Compound, Space group, Method, Formation energy from the elements [eV per atom], experiment
CoAsS (cobalt sulfarsenide), #198, DFT-r2SCAN, -0.47, -
Rb2TlIn2, #139, r2SCAN+rVV10, -0.25, -
CdFeF4, I41md, r2SCAN+U, -2.48, -
Bi2GaTe3Cl3, #157, r2SCAN+rVV10, -0.71, -
Cs2AuAs, P3121, DFT-r2SCAN, -0.58, -
Cs2MgSnPo4, #121, r2SCAN+rVV10, -0.77, -
C2HO2NS2, #2, r2SCAN+D4, -0.49, -
PON (phosphorus oxynitride), #9, DFT-HSE06, -1.22, "PON (alloy, I-42d): formation enthalpy = -371.7 kJ/mol (298 K, high-temperature solution calorimetry in sodium molybdate melt)"